Calculated properties

AgMn4O8 (P2/m) was studied in r2SCAN, where its volume equals 10.5 Å³/atom.
K11Bi5O12 (Cm) was studied in r²SCAN+rVV10, where its volume equals 21.0 Å³/atom.
Within r2SCAN, Pa2Fe3Co (Pmna) is found to have a volume of 15.3 Å³/atom.
Within r²SCAN+U, NaLa2FeO6 (P21/c) is found to have a volume of 12.5 Å³/atom.
MgNiPdO4 (P2/m) was studied in r²SCAN+U, where its volume equals 10.8 Å³/atom.
RhIrO4 (P-421m) was studied in r2SCAN, where its volume equals 10.5 Å³/atom.
Mg5Al6O14 (P-1) was studied in r2SCAN, where its volume equals 9.4 Å³/atom.
Within r2SCAN, La3Ti2Ge2Si2N11 (Pba2) is found to have a volume of 14.0 Å³/atom.
BaPbMnTcO6 (F-43m) was studied in SCAN, where its volume equals 12.1 Å³/atom.
La2ThSc3Bi4Sb2 (C2/m) was studied in r2SCAN, where its volume equals 30.8 Å³/atom.
Within r2SCAN, Al3Te5 (Pnnm) is found to have a volume of 33.3 Å³/atom.
Within r²SCAN+rVV10, ordered ZnGa0.5Al0.5 (R3m) is found to have a volume of 15.3 Å³/atom.
TiTaO4 (Pmc21) was studied in PBEsol, where its volume equals 12.1 Å³/atom.
Pb3Bi2Te6 (C2/m) was studied in r²SCAN+rVV10, where its volume equals 35.3 Å³/atom.
Within r2SCAN, Sr3In4Ga2As6 (C2/c) is found to have a volume of 27.1 Å³/atom.
Within r²SCAN+rVV10, KCdWTe2Cl3 (R3) is found to have a volume of 27.4 Å³/atom.
Within r2SCAN, La2CuThO6 (P4/mmm) is found to have a volume of 14.4 Å³/atom.
Within r2SCAN, KTaW2Si6N12 (P-62m) is found to have a volume of 12.0 Å³/atom.
CsHgGaTe3 (C2/c) was studied in r2SCAN, where its volume equals 39.0 Å³/atom.
Co3AlO6 (I41/amd) was studied in r2SCAN, where its volume equals 9.3 Å³/atom.
Tl2InGaTe4 (I-42m) was studied in r²SCAN+rVV10, where its volume equals 31.8 Å³/atom.
Pt3WO6 (R-3) was studied in r2SCAN, where its volume equals 11.7 Å³/atom.
PtVB5P6O26 (P2) was studied in r2SCAN, where its volume equals 11.7 Å³/atom.
CuCoO2 delafossite was studied in r²SCAN+U+rVV10, where its volume equals 9.7 Å³/atom. In the lab, it shows a volume of 10.05 Å³/atom (diffraction).